According to rev-vdW-DF2, SnSe (space group No. 139) has an atomic volume of 28.9 Å^3/atom. In the lab, SnSe (Fm-3m) shows a volume of 27.27 Å³/atom (diffraction).

At the MS1 level, AgHF2 (space group P63/mmc) (+1.6% biaxial strain in the (0001) plane) shows an atomic volume of 14.7 Å^3/atom.

At the GFN1-xTB (tight binding) level, NbMoWReSe8 (space group No. 25) shows an atomic volume of 18.4 Å^3/atom.

According to r²SCAN+D3(BJ), C6F15P (space group No. 148) (at 3 GPa) has an atomic volume of 10.8 Å^3/atom. Experimentally, C6F15P (R-3) at ambient pressure has a volume of 12.85 Å³/atom (100 K, diffraction).

According to DFT-r2SCAN, infinite-layer nickelate GdNiO2 has an atomic volume of 11.9 Å^3/atom.

According to DFT (LDA), Ag2NiAu (space group P4/mmm) (at 6 GPa) has an atomic volume of 14.1 Å^3/atom.

According to DFT-PBEsol, ordered InP0.4As0.6 (space group No. 119) (+1.6% biaxial strain in the (110) plane) has an atomic volume of 27.4 Å^3/atom.

At the MACE-MPA-0 (machine-learned potential) level, ordered Mo0.5W0.5IrCo2 (space group No. 38) shows an atomic volume of 12.8 Å^3/atom.

At the DFT-r2SCAN level, Pd3Zn2In (space group No. 123) (-2.4% uniaxial strain along [100]) shows an atomic volume of 15.1 Å^3/atom.

At the BEEF-vdW level, MnGaAl (space group No. 131) shows an atomic volume of 16.2 Å^3/atom.

According to PET-OMat-S (machine-learned potential), Mn3Al4 (space group No. 139) has an atomic volume of 12.8 Å^3/atom.

According to SevenNet-0 (machine-learned potential), BaV2SnO6 (space group No. 123) has an atomic volume of 12.4 Å^3/atom.